At the r2SCAN+U level, TlLa$_{2}$FeO$_{6}$ (P2$_{1}$/c, #14) shows a volume of 13.7 Å³/atom.
According to r²SCAN, In$_{2}$Sn (Fm$\bar{3}$m, #225) has a volume of 30.8 Å³/atom.
At the r²SCAN level, K2MgCr2O8·2H2O (P-1) shows a volume of 12.2 Å³/atom. Experimentally, it has a volume of 12.42 Å³/atom (diffraction).
According to r2SCAN+rVV10, SrAg$_{2}$SnSe$_{3}$S (P1, #1) has a volume of 25.7 Å³/atom.